We ran DFT-HSE06 on orthorhombic In₆PAs₅ in C222 (+3% equibiaxial strain in (100)) and found that its calculated min. direct gap is 0.162 eV. We ran HSE06+D3(BJ) on monoclinic C₁₂H₄Cl₄S₄ in P2₁/c (P = 3 GPa) and found that its calculated min. direct gap is 3.247 eV and its reciprocal of the direction-averaged inverse hole effective mass is 3.904 m_0. When hexagonal InGaS₃ in P6₁ (uniaxial [0001] strain of -1.5%) is calculated with DFT-HSE06, the calculated min. direct gap is 3.304 eV, the E(ε) − E(0) is 1.090 meV atom⁻¹ and the σ (uniaxial, tension positive) is -0.780 GPa. Measurements on unstrained InGaS3 (P61) find a band gap of 2.73 eV (imaging spectroscopic ellipsometry). When tetragonal Cs₃NbO₈ in I4̄2m (in the Rb₃NbO₈ lattice) is calculated with DFT-HSE06, the calculated min. direct gap is 4.917 eV, the Hill shear modulus is 14.93 GPa, the Hill-averaged Young's modulus is 40.85 GPa, the C11 is 101.5 GPa, the C12 is 55.63 GPa and the C13 is 31.30 GPa. When epsilon-FeSi in P2₁3 (uniaxial [110] strain of +3%) is calculated with DFT-HSE06, the calculated min. direct gap is 1.503 eV, the E(ε) − E(0) is 12.41 meV atom⁻¹ and the σ (uniaxial, tension positive) is 12.45 GPa. Measurements on unstrained FeSi (cubic FeSi (B20), P213) find a smallest direct gap of 0.07 eV (single crystal, 7 K, spectroscopic ellipsometry). When Bi4SSe5 in C2/m is calculated with DFT-HSE06, the calculated min. direct gap is 0.800 eV. When monoclinic ordered In₀.₆Al₀.₄P₀.₂Sb₀.₈ in C2 (+1.5% equibiaxial strain in (001)) is calculated with DFT-PBEsol, the calculated min. direct gap is 0.316 eV. We ran HSE06+D3(BJ) on monoclinic C₆H₆ClNO in P2₁ and found that its calculated min. direct gap is 4.893 eV. We ran TPSS on monoclinic Cd₂Pb₃O₈ in C2/m (in the Cd₂Sn₃O₈ lattice) and found that its calculated min. direct gap is 0.574 eV. When tetragonal ordered Cs₀.₅Rb₀.₅PbBr₃ in P4/mmm is calculated with DFT-r2SCAN, the calculated min. direct gap is 2.035 eV. When orthorhombic Rb₂MgIBr₃ in Immm (P = 3 GPa) is calculated with DFT-HSE06, the calculated min. direct gap is 5.123 eV. When triclinic C₁₀H₁₄O₄Pt in P1̄ (-2.4% equibiaxial strain in (001)) is calculated with DD-RSH-CAM, the calculated min. direct gap is 5.529 eV. We ran HSE06+D3(BJ) on C6H16ClN in P31c (at 2 GPa) and found that its calculated min. direct gap is 7.890 eV. We ran DFT-HSE06 on Sc2GeS4 in Fd-3m (on the lattice of Sc2GeSe4) and found that its calculated min. direct gap is 2.163 eV. When orthorhombic ScInTe₃ in Cmc2₁ is calculated with HSE06+D3(BJ), the calculated min. direct gap is 1.269 eV. When orthorhombic Y₃GaO₆ in Cmc2₁ (P = 10 GPa) is calculated with DD-RSH-CAM, the calculated min. direct gap is 7.088 eV and the median optical transition energy E_med is 12.81 eV. As measured, Y3GaO6 (Cmc21) at ambient pressure has a band gap of 5.49 eV (powder, UV-visible absorption).